DFT results

- Sc2Ti2O7 (space group Fd-3m), at 4 GPa: OFR2 computed E$_{g}$ 2.41 eV
- SrAg2GeS2Se2 (space group P1), -3% biaxial strain in the (010) plane: GW (G0W0@HSE06) computed E$_{g}$ 1.42 eV
- BaHgBi (space group #194): HSE06 computed E$_{g}$ 0.00 eV
- MgAg$_{2}$SnTe$_{3}$Se (space group #38), Cm atomic arrangement with 42% mixed pairs: HSE06 computed E$_{g}$ 0.56 eV
- beta-beryllia, biaxial ε$_{∥}$ = +3%, (100) plane: DD-RSH-CAM computed E$_{g}$ 10.91 eV [measured: unstrained BeO (wurtzite, P63mc): band gap = 10.6 eV]
- β-trilithium tantalate (space group #15), uniaxially strained by -1% along [001]: HSE06 computed E$_{g}$ 6.24 eV [measured: unstrained Li3TaO4 (C2/c): smallest direct gap = 4.85 eV (diffuse reflectance)]
- V3Cr5 (space group P4/mmm), +1% biaxial strain in the (110) plane: PBEsol computed E$_{g}$ 0.00 eV
- ZnHfO$_{3}$ (space group #148): HSE06 computed E$_{g}$ 5.72 eV
- Sc$_{3}$Al$_{2}$N$_{5}$ (space group #119): HSE06 computed E$_{g}$ 3.22 eV
- t-lanthanum orthovanadate, (001) in-plane biaxial strain of +2.25%, no out-of-plane cell relaxation: HSE06 computed E$_{g}$ 4.66 eV [measured: LaVO4 (P21/c): optical gap = 3.4 eV (roughly, from a Tauc plot that assumes an indirect gap, at room temperature, by diffuse reflectance, on a polycrystal)]
- TiCoPtAl (space group Pmma): PBEsol computed E$_{g}$ 0.00 eV
- CuAu-ordered Ga$_{2}$PAs (space group #115), biaxial ε$_{∥}$ = -2%, (001) plane: r2SCAN+rVV10 computed E$_{g}$ 1.26 eV [measured: unstrained Ga2PAs (alloy, F-43m): band gap = 2.0 eV (300 K)]
- Y$_{4}$GaAlN$_{6}$ (space group #12): r²SCAN computed E$_{g}$ 1.29 eV
- Ba$_{3}$Pd$_{2}$P$_{4}$ (space group #12): r²SCAN computed E$_{g}$ 0.00 eV
- ZrTaW2C4 (space group C2/m), at 3 GPa: LDA computed E$_{g}$ 0.00 eV
- FrKNaAs (space group #164): r²SCAN computed E$_{g}$ 0.27 eV
- Sn$_{6}$Ge$_{7}$Si$_{3}$ (space group #6): r2SCAN-L computed E$_{g}$ 0.00 eV
- TiAgAl$_{3}$ (space group #156): r²SCAN computed E$_{g}$ 0.00 eV
- Mn5CoPd3Pt (space group P4mm): HSE06 computed E$_{g}$ 0.00 eV
- Sc$_{3}$Hf$_{2}$N$_{4}$ (space group #166), uniaxially strained by -1% along [0001]: r2SCAN+D3(BJ)-ATM computed E$_{g}$ 0.00 eV
- AuCd$_{2}$AlTe$_{4}$ (space group #121): LDA computed E$_{g}$ 0.28 eV
- PbPd6Bi (space group P4/mmm), on the lattice of TiPd6Bi: PBEsol computed E$_{g}$ 0.00 eV
- CdCu$_{2}$ZnO$_{4}$ (space group #47): LDA+U computed E$_{g}$ 0.00 eV
- Mn$_{3}$FeCo$_{2}$Ni$_{6}$ (space group #25), biaxial ε$_{∥}$ = +1%, (001) plane: HSE06 computed E$_{g}$ 0.00 eV
- HgCl (space group I4/mmm): HSEsol computed E$_{g}$ 3.61 eV [measured: band gap = 3.5 eV]
- FeNiSi (space group #194): r²SCAN computed E$_{g}$ 0.00 eV
- BaSrRhPb (space group #160), constrained to the BaSrRhGe lattice: r²SCAN computed E$_{g}$ 0.00 eV
- L12 Pt3Ag (space group Pm-3m), +2.25% uniaxial strain along [111]: HSE06 computed E$_{g}$ 0.00 eV
- LiCuS (space group #62): PBEsol computed E$_{g}$ 0.79 eV [measured: LiCuS (phase not stated): optical gap = 2.5 eV (forbidden direct transition assumed, sputtered film, optical transmission and reflection)]
- HfTa$_{2}$TiO$_{8}$ (space group #10), under 2.5 GPa pressure: HSE06 computed E$_{g}$ 0.00 eV
- HfW$_{2}$CrN$_{2}$ (space group #99): HSE06 computed E$_{g}$ 0.00 eV
- Ca2ZrSnO6 (space group Pmm2), on the lattice of Pb2ZrSnO6: evGW@r2SCAN computed E$_{g}$ 5.48 eV